First-principles data

Task: estimate the DFT (PBEsol) result for Sr2Ni2Si5Ge in Amm2, #38 (at 6 GPa).
Answer: theoretical energy gap 0.00 eV

Q: What does B1WC give for Ba3Zr2PbO9 in P-3m1, #164 (-1.5% biaxial strain in the (0001) plane)?
A: The theoretical energy gap is 4.46 eV.

Q: What does DSH give for ScInSe2O6F2 in Pm, #6?
A: The theoretical energy gap is 6.93 eV.

As measured, RuSi (P213) has a band gap of 0.31 eV (activated resistivity).
Q: What does hybrid DFT (HSE06) give for ruthenium monosilicide (RuSi) in C2/m, #12?
A: The theoretical energy gap is 0.00 eV.

Q: What does hybrid DFT (HSE06) give for CsYS2 in R-3m, #166?
A: The theoretical energy gap is 3.11 eV.

As measured, SnS2 (P-3m1) has a band gap of 2.28 eV (single crystal, XPS and inverse photoemission).
Q: What does hybrid DFT (HSE06) give for stannic sulfide (SnS2) in Fd-3m, #227?
A: The theoretical energy gap is 2.09 eV.

Q: What does GW (G0W0@r²SCAN) give for MgAl2Se4 in I-42m, #121 (+1.5% biaxial strain in the (001) plane)?
A: The theoretical energy gap is 3.69 eV.

Task: estimate the HSE12s result for TiWSi4 in F222, #22.
Answer: theoretical energy gap 0.00 eV

Task: estimate the r²SCAN+SOC result for Rb2PdF5 in P4/mmm, #123.
Answer: theoretical energy gap 0.00 eV

Task: estimate the optB88-vdW result for Sr2CuZnO4 in P4/mmm, #123 (+2% biaxial strain in the (001) plane).
Answer: theoretical energy gap 0.00 eV

Task: estimate the HSE06+D3(BJ) result for Bi4Se4I3Cl in Cm, #8.
Answer: theoretical energy gap 1.84 eV

Q: What does hybrid DFT (HSE06) give for ordered In0.6Ga0.4As in R3m, #160 (+3% biaxial strain in the (0001) plane)?
A: The theoretical energy gap is 0.28 eV.